compound; space group; case; theory; remark; formation enthalpy [eV atom⁻¹]; measured
cubic strontium hexaboride; Pm3̄m; -; PBEsol; -; -0.44; formation enthalpy -50.4 kcal/mol (298 K)
orthorhombic zirconium molybdenum nitride ZrMo₂N₃; Cmc2₁; -; LDA; doubtful: it includes the strain energy of another functional's geometry; -1.16; -
orthorhombic scandium hafnium nitride ScHf₃N; Cmcm; -; PBEsol; -; -0.80; -
monoclinic Mn-Fe-Co compound MnFe₂Co; P2/m; -; r²SCAN; doubtful: it includes the strain energy of another functional's geometry; 0.02; -
MgMn6SnGe5; P-6m2; -; LDA; doubtful: it includes the strain energy of another functional's geometry; -0.04; -
SnGeSeTe; P21/m; -; rev-vdW-DF2; -; -0.22; -
rhombohedral yttrium aluminum gallium oxide Y₂AlGaO₆; R3̄; -; BLYP; -; -3.19; -
orthorhombic tantalum rhodium telluride TaRhTe₄; Pmn2₁; two-dimensional (2D) nanosheet, 1 ML; MACE-MPA-0 (machine-learned potential); doubtful: it includes the strain energy of another functional's geometry; -0.41; -
scheelite-type AgO₄I; -; -; SevenNet-0 (machine-learned potential); -; -0.16; -
orthorhombic cesium lithium chloride Cs₂LiCl₃; Cmcm; -; PBE; -; -1.93; -
tetragonal strontium copper nickel arsenide SrCuNiAs₂; I4̄m2; -; PET-OMat-S (machine-learned potential); -; -0.58; -
tetragonal Ir-Cu compound Ir₂Cu; I4/mcm; -; RPBE; doubtful: it includes the strain energy of another functional's geometry; 0.47; -
K2PtCl6-type rubidium hafnium chloride; -; -; r²SCAN; -; -2.30; -
T2-phase sodium niobate; -; -; MACE-MPA-0 (machine-learned potential); -; -2.57; NaNbO3 (rhombic, Pbcm): formation enthalpy -2.747 eV/atom (298 K)
monoclinic tantalum molybdenum selenide TaMo₃Se₈; Cm; two-dimensional (2D) nanosheet, 1 ML; r²SCAN+D3(BJ); -; -0.69; -
orthorhombic Hf₄CN₃; Cmmm; -; PBE+SOC; doubtful: it includes the strain energy of another functional's geometry; -1.53; -
orthorhombic titanium oxybromide; Pmmn; two-dimensional (2D) nanosheet, 1 ML; LDA; -; -2.52; -
rhombohedral scandium indium aluminum nitride Sc₂InAl₂N₅; R3̄m; -; MACE-MPA-0+D3(BJ) (machine-learned potential); -; -1.28; -
monoclinic Cr₂Ti₂HfZrN₆; C2; -; r²SCAN; doubtful: it includes the strain energy of another functional's geometry; -1.55; -
orthorhombic W-Mn compound WMn; Cmm2; -; PBEsol; -; 0.14; -
orthorhombic PtNiGeSi; Pmc2₁; -; PBE; -; -0.48; -
monoclinic palladium platinum telluride PdPtTe₂; Pm; -; WC; doubtful: it includes the strain energy of another functional's geometry; -0.25; -
rhombohedral scandium gallium oxide ScGa₃O₆; R3; -; LDA; -; -2.64; -
lautite (CuAsS); -; -; PBEsol; -; -0.18; formation enthalpy -64.3 kJ/mol (at 298 K, by electromotive force measurements)
Ga4AlP5; I-4m2; -; LDA; doubtful: it includes the strain energy of another functional's geometry; -0.44; -
monoclinic In₃GaSe₃S; Pm; two-dimensional (2D) nanosheet, 1 ML; PBE+D3(BJ); -; -0.45; -
tetragonal Fe-Mn compound FeMn; P4/mmm; -; LDA; doubtful: it includes the strain energy of another functional's geometry; -0.07; -
triclinic Ta₄Nb₂C₂N; P1; -; PBEsol; -; -0.78; -
YSc4AlIn2N8; Pm; -; PBE; doubtful: it includes the strain energy of another functional's geometry; -1.16; -
trigonal Si₂SbAs₃O₁₄; P3; -; SCAN; doubtful: it includes the strain energy of another functional's geometry; -1.72; -
monoclinic Al₆AsP₃Sb₂; C2; -; PET-OMat-S (machine-learned potential); -; -0.39; -
orthorhombic GeSiO₄; Cmmm; -; LDA; doubtful: it includes the strain energy of another functional's geometry; -2.57; -